DFT results

| crystal | symmetry | case | method | remark | result | observed |
|---|---|---|---|---|---|---|
| MgNb2Rh3 | #123 | - | r2SCAN | - | formation energy -0.5 eV per atom | - |
| CuGePTe | #160 | - | HSEsol | without LO-TO splitting | highest zone-center phonon 362 cm⁻¹ | - |
| Ag2BaBr8 | #97 | uniaxially strained by -1% along [110] | PBEsol | - | mean transverse strain 0.284 % | - |
| NaScTe2 | #166 | - | PET-OMat-S (machine-learned potential) | - | elastic constant C44 16.63 GPa; Poisson's ratio (Hill average) 0.257; longitudinal speed of sound in a polycrystal 3.526 km/s; transverse speed of sound in a polycrystal 2.016 km/s; elastic Debye temperature 216.1 K | - |
| C3N3Nb4Ta2 | #156 | - | PBEsol | - | lowest optical phonon at the zone centre (negative if imaginary) 67.10 cm⁻¹; resistivity from phonons at 300 K (in the basal plane) 37.96 μΩ cm; resistivity from phonons at 300 K (along c) 38.70 μΩ cm; electron-phonon coupling constant λ 0.653; electrons' mean free path at 300 K 3.761 nm | - |
| Ga2La3 | #139 | (001) in-plane biaxial strain of +3% | PBEsol | - | density of states within about 0.2 eV of the Fermi level 1.172 states/eV per atom; mean in-plane stress, positive in tension 0.858 GPa | - |
| NbAs (niobium arsenide) | #187 | - | PBEsol | doubtful | phonon-limited resistivity at 300 K 22 μΩ cm | NbAs (I41md): resistivity = 35 μΩ cm (single crystal, 300 K, electrical transport) |
| RuTa5 | #65 | uniaxially strained by +4.5% along [100] | PET-OMat-S (machine-learned potential) | - | lowest optical phonon at the zone centre (negative if imaginary) 98.13 cm⁻¹ | - |
| Ge4SSe2Te | #65 | - | SevenNet-0 (machine-learned potential) | without LO-TO splitting | highest zone-center phonon 164 cm⁻¹ | - |
| AgAl6Sr | #123 | - | r2SCAN | - | lattice constant a 4.409 Å; lattice constant c 8.511 Å; density 3.586 g/cm³; mean distance to the nearest neighbour 2.723 Å | - |
| Sn7PbO12 | P1 | - | r2SCAN | doubtful | static dielectric constant 19 | - |
| CdO6Sn2Sr | #146 | - | LDA | - | hole mass (harmonic mean over directions) 2.534 m_e | - |
| YNb2B6 | P6/mmm | - | optB86b-vdW | - | volume 10 Å³ per atom | - |
| H (hydrogen) | #205 | - | HSE06+D3 | - | mean distance to the nearest neighbour 0.745 Å; shortest distance from H to its first shell of neighbours 0.745 Å; longest distance from H to its first shell of neighbours 0.745 Å | - |
| BaCa2OSb2Sr | #107 | - | r2SCAN | - | lowest optical phonon at the zone centre (negative if imaginary) 65.76 cm⁻¹ | - |
| As4BiO16Sc3 | #3 | - | HSE06 | - | hole mass (harmonic mean over directions) 1.216 m_e; energy of mixing from BiAsO4 and ScAsO4 in the Pbcn structure 17.37 meV/atom | - |
| brownmillerite Sr2In2O5 | Ima2 | +0.8% uniaxial strain along [100] | PBEsol | - | energy relative to the unstrained cell 0.313 meV/atom; uniaxial stress, positive in tension 0.815 GPa | - |
| Nb5Ta3 | #123 | - | r2SCAN | - | formation energy 0.0 eV per atom | - |
| MoV2S6 | R-3 | +0.8% uniaxial strain along [11-20] | rVV10 | - | lowest optical phonon at the zone centre (negative if imaginary) -38.76 cm⁻¹ | - |
| O5STi3 | #157 | - | rVV10 | doubtful: the cell and its end members may not have kept one structure | energy of mixing from TiS2 and TiO2 in the P-3m1 structure 12.78 meV/atom | - |
| Ge5Si3 | #160 | uniaxially strained by +2.4% along [11-20], zero transverse strain | GFN1-xTB (tight binding) | - | energy relative to the unstrained cell 5.180 meV/atom; uniaxial stress, positive in tension 2.853 GPa | - |
| NOTa | #12 | - | r2SCAN-L | - | energy relative to the P21/c structure 44.45 meV/atom | - |
| Ta2W | #2 | - | r2SCAN | - | density of states within about 0.2 eV of the Fermi level 0.916 states/eV per atom | - |
| Au2SnSr2 | #12 | - | r2SCAN | - | volume 27 Å³ per atom | - |